Calculated properties

- tetragonal ZrSi5N8 [I-4], point defect O_i[0], 28-atom cell: HSE06@PBE calculated maximum bandgap in the neighbourhood of the Fermi energy 4.631 eV, calculated gap between the highest occupied and lowest unoccupied levels 4.631 eV
- NaCl-type CaTe: GGA-PBEsol calculated maximum bandgap in the neighbourhood of the Fermi energy 1.351 eV, calculated gap between the highest occupied and lowest unoccupied levels 1.351 eV [experiment: optical gap = 4.1 eV]
- Cd2SeS [P-4m2], I substituting for Se (site 2 of 2), 1 in 6: revTPSS calculated maximum bandgap in the neighbourhood of the Fermi energy 0.953 eV, calculated gap between the highest occupied and lowest unoccupied levels 0.000 eV
- 3C-SiC [F-43m], point defect N_C, 12.5% N: r2SCAN meta-GGA calculated maximum bandgap in the neighbourhood of the Fermi energy 1.149 eV, calculated gap between the highest occupied and lowest unoccupied levels 0.000 eV [experiment: undoped SiC (3C, F-43m): band gap = 2.2 eV (bulk)]
- HfZrSi2O8 [I-4], Ge substituting for Si (site 1 of 2), 1 in 4: HSE06@PBE calculated maximum bandgap in the neighbourhood of the Fermi energy 6.322 eV, calculated gap between the highest occupied and lowest unoccupied levels 6.322 eV
- cinnabar HgTe, under +2.25% of biaxial strain in the (0001) plane: r2SCAN meta-GGA calculated maximum bandgap in the neighbourhood of the Fermi energy 0.905 eV, calculated gap between the highest occupied and lowest unoccupied levels 0.905 eV [experiment: unstrained HgTe (F-43m): band gap = 0.0 eV (300 K)]
- trigonal ordered In0.75Ga0.25S [P3m1], point defect Sn_In (site 3 of 3), 1 in 12: revPBE+D3(BJ) calculated maximum bandgap in the neighbourhood of the Fermi energy 0.612 eV, calculated gap between the highest occupied and lowest unoccupied levels 0.000 eV
- rhombohedral ordered MgGe0.5Si0.5O3 [R3], point defect V_O[0] (site 2 of 2), 40-atom cell: HSE06@PBE calculated maximum bandgap in the neighbourhood of the Fermi energy 3.986 eV, calculated gap between the highest occupied and lowest unoccupied levels 3.986 eV